At the r2SCAN level, NiCdBi intermetallic (F-43m) shows a density of 10.06 g/cm³, an energy above competing phases of 44 meV/atom, a cohesive energy of 2.66 eV/atom and a states at Fermi level of 0.38 per eV per atom.
At the r2SCAN level, the (013) surface of rubidium hafnium selenide (RbHf2Se6) (Immm) shows a surface energy of 0.24 J/m2.
As measured, Rh (Fm-3m) has a volume of 13.75 Å³/atom (diffraction). According to r2SCAN, Rh (Fm-3m) has a volume of 13.7 Å³/atom.
At the r2SCAN level, the (110) surface of MgTa2O6 (P42/mnm) shows a surface energy of 1.05 J/m2.